Simulation summary

Within r2SCAN, Cu₂ZnVS₄ (I4̄2m) (at the lattice parameters of Cu₂ZnSnS₄) is found to have a D(E) averaged from about 0.2 eV below to about 0.2 eV above EF of 0.353 states/eV per atom, a spin polarization near the Fermi level of 96.57 % and a maximum site-projected spin moment of 1.415 μB.

YAgSn (P6₃mc) ((0001) biaxial strain, ε = +3.6%) was studied in BLYP, where its D(E) averaged from about 0.2 eV below to about 0.2 eV above EF equals 0.180 states/eV per atom.

Ti₃MoRu₃Co (P4mm) ((100) biaxial strain, ε = +1%) was studied in PBEsol, where its D(E) averaged from about 0.2 eV below to about 0.2 eV above EF equals 0.607 states/eV per atom, its spin polarization near the Fermi level equals -7.11 %, its maximum site-projected spin moment equals 1.257 μB, its strain energy Es equals 3.524 meV atom⁻¹ and its mean in-plane stress σ∥ (positive = tensile) equals 4.068 GPa.

Ga₃Al₂N₄Sb (Cm) was studied in v2-sregTM, where its D(E) averaged from about 0.2 eV below to about 0.2 eV above EF equals 0.166 states/eV per atom.

MnRu₄CuGa₂ (P4/mmm) was studied in PBEsol, where its D(E) averaged from about 0.2 eV below to about 0.2 eV above EF equals 0.971 states/eV per atom, its spin polarization near the Fermi level equals 6.17 %, its maximum site-projected spin moment equals 2.511 μB and its μ_orb of the most magnetic element equals 0.031 μB.

CoPt (R3̄m) (under 9 GPa) was studied in PBEsol, where its D(E) averaged from about 0.2 eV below to about 0.2 eV above EF equals 0.998 states/eV per atom, its Fermi velocity averaged over the Fermi surface equals 4.144 10⁵ m/s, its spin polarization near the Fermi level equals -62.35 % and its maximum site-projected spin moment equals 1.809 μB. In experiments on CoPt (CuAuI type, P4/mmm) at ambient pressure, the ordered moment is 1.6 μB (for Co, ordered).

LaNiRuGe₂ (P4/nmm) was studied in vdW-DF, where its D(E) averaged from about 0.2 eV below to about 0.2 eV above EF equals 0.554 states/eV per atom.

Within r2SCAN+rVV10, AuCd₂SnBi (P3m1) is found to have a D(E) averaged from about 0.2 eV below to about 0.2 eV above EF of 0.430 states/eV per atom.

RuRh₂Al₃ (P4/mmm) was studied in HLE17, where its D(E) averaged from about 0.2 eV below to about 0.2 eV above EF equals 0.255 states/eV per atom.

Within rev-vdW-DF2, Mn₃Ge (Pm3̄n) (at the lattice parameters of Mo₃Ge) is found to have a D(E) averaged from about 0.2 eV below to about 0.2 eV above EF of 1.229 states/eV per atom, a spin polarization near the Fermi level of -30.45 % and a maximum site-projected spin moment of 3.181 μB. In experiments on unstrained Mn3Ge (hexagonal, P63/mmc), the ordered moment is 2 μB (for Mn, neutron diffraction).

Within PBEsol, Ag₂Au₃In (C2) is found to have a D(E) averaged from about 0.2 eV below to about 0.2 eV above EF of 0.324 states/eV per atom.

TiMo3 (R-3m) (+1.5% biaxial strain in the (11-20) plane) was studied in r2SCAN, where its D(E) averaged from about 0.2 eV below to about 0.2 eV above EF equals 0.772 states/eV per atom, its Fermi velocity averaged over the Fermi surface equals 5.448 10⁵ m/s, its strain energy Es equals 6.842 meV atom⁻¹ and its mean in-plane stress σ∥ (positive = tensile) equals 4.750 GPa.

Within WC, TaNi3 (P63/mmc) is found to have a D(E) averaged from about 0.2 eV below to about 0.2 eV above EF of 0.511 states/eV per atom.

TiNi₄Al₅ (P4/mmm) was studied in HSE06, where its D(E) averaged from about 0.2 eV below to about 0.2 eV above EF equals 0.284 states/eV per atom.

AgIn₂Bi (R3m) was studied in LDA, where its D(E) averaged from about 0.2 eV below to about 0.2 eV above EF equals 0.393 states/eV per atom and its Fermi velocity averaged over the Fermi surface equals 9.335 10⁵ m/s.

TiPdPt6 (C2/m) was studied in HSE06, where its D(E) averaged from about 0.2 eV below to about 0.2 eV above EF equals 0.669 states/eV per atom.

V₃Co₇ (C2/m) was studied in r2SCAN, where its D(E) averaged from about 0.2 eV below to about 0.2 eV above EF equals 0.870 states/eV per atom.

Within LDA, YO2 (Fm-3m) is found to have a D(E) averaged from about 0.2 eV below to about 0.2 eV above EF of 1.485 states/eV per atom and a Fermi velocity averaged over the Fermi surface of 2.182 10⁵ m/s.

Within rVV10, NbW₂S₃Te₃ (Cm) ((100) biaxial strain, ε = +2.4%) is found to have a D(E) averaged from about 0.2 eV below to about 0.2 eV above EF of 0.404 states/eV per atom, a strain energy Es of 6.336 meV atom⁻¹ and a mean in-plane stress σ∥ (positive = tensile) of 1.720 GPa.

Within M06-SX, V4Mo3Ru2 (P-3m1) is found to have a D(E) averaged from about 0.2 eV below to about 0.2 eV above EF of 0.348 states/eV per atom.

HgSe (P63/mmc) was studied in r2SCAN (remark: doubtful), where its D(E) averaged from about 0.2 eV below to about 0.2 eV above EF equals 0.269 states/eV per atom.

Within GAM, V2Fe3Ni3 (Pmmm) (remark: doubtful) is found to have a D(E) averaged from about 0.2 eV below to about 0.2 eV above EF of 0.660 states/eV per atom, a spin polarization near the Fermi level of -90.33 % and a maximum site-projected spin moment of 2.507 μB.

Within mTASK, Nb₂MnIn (P4/mmm) ((001) biaxial strain, ε = -1%) is found to have a D(E) averaged from about 0.2 eV below to about 0.2 eV above EF of 0.605 states/eV per atom and a Fermi velocity averaged over the Fermi surface of 4.411 10⁵ m/s.

Hg2SnS2Te (P3m1) was studied in TASK, where its D(E) averaged from about 0.2 eV below to about 0.2 eV above EF equals 0.238 states/eV per atom.

Within OFR2, gamma-Ni ((110) biaxial strain, ε = +1%) is found to have a D(E) averaged from about 0.2 eV below to about 0.2 eV above EF of 1.494 states/eV per atom, a Fermi velocity averaged over the Fermi surface of 3.009 10⁵ m/s, a spin polarization near the Fermi level of -78.26 %, a maximum site-projected spin moment of 0.683 μB, a strain energy Es of 2.584 meV atom⁻¹ and a mean in-plane stress σ∥ (positive = tensile) of 4.234 GPa. In the lab, unstrained Ni (Fm-3m) shows an ordered moment of 0.6 μB (for Ni, reduced to saturation at 0 K).

Within PBEsol, Fe₄CoAl₂ (R3̄m) is found to have a D(E) averaged from about 0.2 eV below to about 0.2 eV above EF of 0.886 states/eV per atom, a spin polarization near the Fermi level of 12.33 %, a maximum site-projected spin moment of 2.051 μB, a magnetocrystalline anisotropy K per atom (K > 0 for an easy axis) of 0.090 meV atom⁻¹, a MAE per unit volume (positive for easy-axis anisotropy) of 1.280 MJ/m³ and a μ_orb of the most magnetic element of 0.042 μB.

Within PBEsol, ScHgIn₂ (P4/mmm) is found to have a D(E) averaged from about 0.2 eV below to about 0.2 eV above EF of 0.362 states/eV per atom and a Fermi velocity averaged over the Fermi surface of 7.645 10⁵ m/s.

V3Zn (Pm-3m) was studied in WC, where its D(E) averaged from about 0.2 eV below to about 0.2 eV above EF equals 1.479 states/eV per atom, its Fermi velocity averaged over the Fermi surface equals 2.417 10⁵ m/s, its spin polarization near the Fermi level equals -4.78 % and its maximum site-projected spin moment equals 0.219 μB.

Within HSE06, Sc4Co2NiZn (R-3m) is found to have a D(E) averaged from about 0.2 eV below to about 0.2 eV above EF of 0.522 states/eV per atom, a polycrystalline shear modulus in the Voigt-Reuss-Hill approximation of 53.24 GPa, an aggregate Young's modulus Y (VRH) of 137.9 GPa, an elastic tensor component C11 of 187.6 GPa, an elastic tensor component C12 of 79.71 GPa and an elastic tensor component C13 of 69.68 GPa.

Within r2SCAN, ThSi2-type YSi₂ (I4₁/amd) is found to have a D(E) averaged from about 0.2 eV below to about 0.2 eV above EF of 0.403 states/eV per atom.

Within LDA, FePtF6 (R-3) is found to have a D(E) averaged from about 0.2 eV below to about 0.2 eV above EF of 0.319 states/eV per atom, a spin polarization near the Fermi level of -99.95 % and a maximum site-projected spin moment of 3.699 μB.

Within BEEF-vdW, γ-MoC (P6̄m2) (uniaxial strain ε = +1% along [11̄00]) is found to have a D(E) averaged from about 0.2 eV below to about 0.2 eV above EF of 0.221 states/eV per atom, a Fermi velocity averaged over the Fermi surface of 5.461 10⁵ m/s, a strain energy Es of 1.777 meV atom⁻¹ and an axial stress under uniaxial loading (tensile positive) of 5.403 GPa.